First-principles data

LDA gives AlSiTe3 in P-31m (remark: without LO-TO splitting) an ω$_{max}$(Γ) of 510 cm⁻¹.

PBEsol gives ordered Mo$_{2.5}$W$_{0.5}$Co in #115 a ΔH$_{mix}$ relative to Mo$_3$Co (Pm-3n) and W$_3$Co (Pm-3n) of -2.345 meV per atom, a ν$_H$ of 0.303, a longitudinal sound velocity v$_l$ (polycrystalline) of 6.204 km/s, a transverse sound velocity v$_t$ of the polycrystalline aggregate of 3.295 km/s and a Debye temperature from elastic wave velocities of 453.1 K.

RPA@r2SCAN gives γ-Ge$_3$N$_4$ an E$_{form}$ of -0.04 eV/atom. Experimentally, Ge3N4 (phase not stated) has a formation enthalpy of -63 kJ/mol.

PET-OMat-S (machine-learned potential) predicts that Hf1 N4 W1 Zr2 in #10 (remark: without LO-TO splitting) has an ω$_{max}$(Γ) of 541 cm⁻¹.

r2SCAN+SOC gives Mo5 Sc1 in #12 (biaxially strained by -0.75% in the (001) plane) a density of states N(E) averaged over approximately E$_F$ ± 0.2 eV of 0.658 states/eV per atom, an elastic strain energy of 2.303 meV per atom and a ⟨σ$_∥$⟩ (tension positive) of -3.035 GPa.

r2SCAN+D3(BJ)-ATM predicts that Ca2 O10 Si1 Sn1 Ti2 in #5 (remark: doubtful: the cell and its end members may not have kept one structure) has a ΔH$_{mix}$ relative to CaTiSiO$_5$ (C2/c) and CaTiSnO$_5$ (C2/c) of 13.50 meV per atom.

r²SCAN gives In2 Se4 Zn1 in #111 (biaxially strained by -2% in the (001) plane) a V/N of 26.9 Å^3/atom. As measured, unstrained In2 Se4 Zn1 (I-4) has a volume of 26.60 Å³/atom (diffraction).

HSE06 gives C1 N3 Zr4 in #47 a Debye temperature from elastic wave velocities of 713.3 K.

PET-MAD-S 1.6 (machine-learned potential) gives Cu1 Lu1 Pd1 Sn1 in #216 a G$_{Hill}$ of 35.69 GPa, a Young's modulus E in the Hill approximation of 96.30 GPa, an elastic constant C$_{11}$ of 133.6 GPa, an elastic constant C$_{12}$ of 92.57 GPa, an elastic constant C$_{44}$ of 51.73 GPa and a ν$_H$ of 0.349.

r²SCAN predicts that Ge2 Ni3 Pd1 in #99 has a (ρλ)_c of 33.41 10⁻¹⁶ Ω m².

r2SCAN+rVV10 predicts that Ni1 O2 in #186 has a calculated minimum direct energy gap of 1.607 eV.

HSE06 predicts that Pt2InF8 in C2/m (+2% biaxial strain in the (010) plane) has a density of states N(E) averaged over approximately E$_F$ ± 0.4 eV of 0.162 states/eV per atom.

PET-MAD-S 1.6 (machine-learned potential) predicts that Ag3 Au3 Fr2 S4 in #2 (remark: doubtful: it relaxed to a cell whose proportions differ from the given one's by over 8%) has a transverse sound velocity v$_t$ of the polycrystalline aggregate of 0.930 km/s and a Debye temperature from elastic wave velocities of 98.14 K.

r²SCAN gives GaNbO4 in I-4 (remark: without LO-TO splitting) an ω$_{max}$(Γ) of 1030 cm⁻¹.

HSE06 predicts that Au1 Ge1 Li1 S2 Se2 Sr1 in #1 has an E$_{form}$ of -1.01 eV/atom.

MACE-MPA-0 (machine-learned potential) gives Cd2Zn2S3Se in Cmm2 a bulk modulus of 56 GPa.

LDA gives Mg1 Mn1 Si1 in #129 (remark: not the ground state) a density of states N(E) averaged over approximately E$_F$ ± 0.2 eV of 0.539 states/eV per atom, a spin polarization near the Fermi level of 3.87 % and a maximum local spin moment of 1.750 μ_B.

PET-OMat-S (machine-learned potential) predicts that Al1 Ga4 In1 P6 in #156 (remark: without LO-TO splitting) has an ω$_{max}$(Γ) of 443 cm⁻¹.

PBEsol predicts that As4 Au1 Ga2 In1 in #25 has a softest optical mode frequency at q = 0 (negative if unstable) of 37.14 cm⁻¹.

PBEsol predicts that K1 O6 Sc1 Ti2 in #44 has a V/N of 11.0 Å^3/atom.

PBEsol predicts that N1 Ta1 Ti1 in #157 (remark: without LO-TO splitting) has an ω$_{max}$(Γ) of 610 cm⁻¹.

HSE06 gives ordered CaTe$_{0.25}$Se$_{0.75}$ in #166 (cell parameters taken from Sr$_4$TeSe$_3$) a calculated energy gap of 2.74 eV.

r²SCAN gives In2 S1 Se2 in #109 a directionally averaged hole effective mass (harmonic mean) of 0.523 mₑ.

DD-r2SCANH predicts that O3 Pb1 Ti1 in #74 (cell parameters taken from PbHfO$_3$) has a calculated minimum direct energy gap of 3.225 eV.

LDA predicts that Au1 K3 O2 Rb2 Te1 in #25 (remark: doubtful) has a directionally averaged hole effective mass (harmonic mean) of 1.887 mₑ.

HSE12 predicts that Ga2 Y1 Zn2 in #69 has a V/N of 18.3 Å^3/atom.

HSE06 gives HfWCu4 in F-43m (on the lattice of HfWZn4) a calculated energy gap of 0.00 eV.

PET-OMAD-S (machine-learned potential) predicts that ordered KI$_{0.25}$Cl$_{1.75}$ in #1 has a V/N of 33.4 Å^3/atom.

r2SCAN+rVV10 predicts that S2 Se3 Te1 Ti3 in #156 (remark: without LO-TO splitting) has an ω$_{max}$(Γ) of 357 cm⁻¹.

r2SCAN+SOC gives C1 N3 Ta1 W3 in #25 a V/N of 10.4 Å^3/atom.

PBEsol gives Ca1 Cu1 Ga6 in #123 a V/N of 18.1 Å^3/atom.

rVV10 gives Al1 As1 Ge1 Se1 in #156 (cell parameters taken from AlAsSiSe) a calculated energy gap of 0.59 eV.